Calculated properties

At the revPBE+D3(BJ) level, As1 Ga4 P2 Sb1 (space group R3m) shows a theoretical band gap Eg of 0.00 eV.
At the BLYP level, Mg2 O3 Zn1 (space group Immm) shows a theoretical band gap Eg of 2.71 eV.
According to GGA-PBE, Ge1 Si1 Ti1 Zr1 (space group Pm) (uniaxial ε_[010] = +1.6%, ε⊥ = 0) has a theoretical band gap Eg of 0.00 eV.
At the PBE0@PBE level, K4ZnAsP (space group R3m) (+3% uniaxial strain along [11-20]) shows a theoretical band gap Eg of 2.06 eV.
According to SCAN, Fe (space group I4/mmm) (+4.5% shear strain between [100] and [001]) has a net spin moment of 0.00 μB per atom. In experiments on Fe (bct, I4/mmm), the saturation moment per atom is 2.2 μB (40 K, 0.8 nm film on MgO(001), Au capped, polarised neutron reflection).
At the DFT-LDA level, niobium ditelluride (NbTe₂) (space group P6₃/mmc) (remark: without LO-TO splitting) shows a highest-frequency Γ mode without LO–TO splitting of 264 cm^-1. In experiments on NbTe2 (monoclinic distorted 1T, C2/m), the highest zone-centre phonon is 254.1 cm⁻¹ (Raman spectroscopy).
According to mBJ, Mg5 O6 Zn1 (space group C2/m) ((010)-plane biaxial strain: +1.5%) has a theoretical minimum direct energy gap of 5.202 eV.
At the GGA-PBEsol level, scandium aluminate (ScAlO₃) (space group R3c) ((0001)-plane biaxial strain: -1.5%) shows a V/N of 9.6 Å³ per atom. Experimentally, unstrained ScAlO3 (Pnma) has a volume of 9.30 Å³/atom (293 K, diffraction).